Simulation summary

Calculations on YCrS3 (space group Pnma) with r²SCAN+rVV10 yield a bulk modulus K of 94 GPa.
Calculations on Al9Ga6RuSc16 (space group Fm-3m) with r2SCAN meta-GGA yield a modulus of elasticity in shear of 43 GPa and a Young's modulus E of 110 GPa.
Calculations on AlCu2Fe6 (space group R-3) with r2SCAN meta-GGA yield a cell volume per atom of 11.8 Å3/atom.
Calculations on Se4TeTi2V (space group P-1) with r²SCAN+rVV10 yield a cell volume per atom of 21.8 Å3/atom.
With r2SCAN meta-GGA, we obtain for MoO4Pb (space group P2/c) a cell volume per atom of 15.2 Å3/atom. Experiment gives MoO4Pb (I41/a) a volume of 14.90 Å³/atom (diffraction).
With r2SCAN meta-GGA, we obtain for ZrWO2N2 (space group P21) a total magnetic moment per atom of 0.00 μ_B/atom.
With r2SCAN meta-GGA, we obtain for Ag2N2SeTeTh2 (space group P4mm) a modulus of elasticity in shear of 41.1 GPa and a Young's modulus E of 105 GPa.
Calculations on Bi2Sb2Se4Sn (space group P-3m1) with optB86b-vdW yield a crystal density of 6.96 g/cc, a decomposition energy ΔE_d (compound minus competing phases) of 4 meV atom⁻¹ and a density of states at the Fermi energy of 0.03 per eV per atom.
With r2SCAN meta-GGA, we obtain for Co2IrMn (space group Pmmm) a crystal density of 12.26 g/cc, a decomposition energy ΔE_d (compound minus competing phases) of 86 meV atom⁻¹, an E_coh per atom of 5.10 eV per atom and a density of states at the Fermi energy of 0.81 per eV per atom.
With r2SCAN meta-GGA, we obtain for Al2Sb (space group I4/mmm) (non-spin-polarized) a cell volume per atom of 23.0 Å3/atom.
Calculations on FeO6Se2Sn (space group P1) with r²SCAN+U+rVV10 yield a ΔE_f of -1.28 eV per atom.
Calculations on O3Se2Te2 (space group P21) with r²SCAN+rVV10 yield a cell volume per atom of 21.3 Å3/atom.
With GGA-PBEsol, we obtain for Mn8Ti3Zr (space group P3m1) a total magnetic moment per atom of 0.00 μ_B/atom.
With r2SCAN meta-GGA, we obtain for CuHgNa4O3 (space group P4/mmm) a crystal density of 5.03 g/cc, a decomposition energy ΔE_d (compound minus competing phases) of 79 meV atom⁻¹, an E_coh per atom of 2.99 eV per atom and a density of states at the Fermi energy of 0.23 per eV per atom.
Calculations on the K3Na2P3Si (101) surface (space group P21/c) with r2SCAN meta-GGA yield a surface formation energy of 0.26 J m⁻².
With r2SCAN meta-GGA, we obtain for Ba2OTe (space group Cmcm) a cell volume per atom of 33.8 Å3/atom. As measured, Ba2OTe (P4/nmm) has a volume of 31.49 Å³/atom (200 K, diffraction).
With r2SCAN meta-GGA, we obtain for ZnRh2O5 (space group Pnma) (remark: the magnetic order is undecided) a total magnetic moment per atom of 0.00 μ_B/atom.
With HSE06 hybrid DFT, we obtain for Sr5GeAs2 (space group Pnma) a total magnetic moment per atom of 0.00 μ_B/atom.
Calculations on O3ReSr (space group Cmc21) with r2SCAN meta-GGA yield a cell volume per atom of 12.7 Å3/atom.
With r²SCAN+rVV10, we obtain for MgS4ScV (space group P4122) a computed E_g^dir of 0.65 eV.
With HSE06 hybrid DFT, we obtain for Ba5Na2Si32Sr10 (space group P1) a computed energy gap of 1.19 eV.
With r²SCAN+rVV10, we obtain for F8InTa (space group P-3c1) a computed energy gap of 5.72 eV.
With r2SCAN meta-GGA, we obtain for GaInO5Sr2 (space group P21/c) a cell volume per atom of 14.4 Å3/atom.
Calculations on CuF3H4N (space group Pna21) with HSE06 hybrid DFT yield a computed energy gap of 4.52 eV.